Task: estimate the AM05 result for PbFCl-type BaFCl.
Answer: bulk modulus 47 GPa
In the lab, it shows a bulk modulus of 45 GPa (powder, high-pressure X-ray diffraction).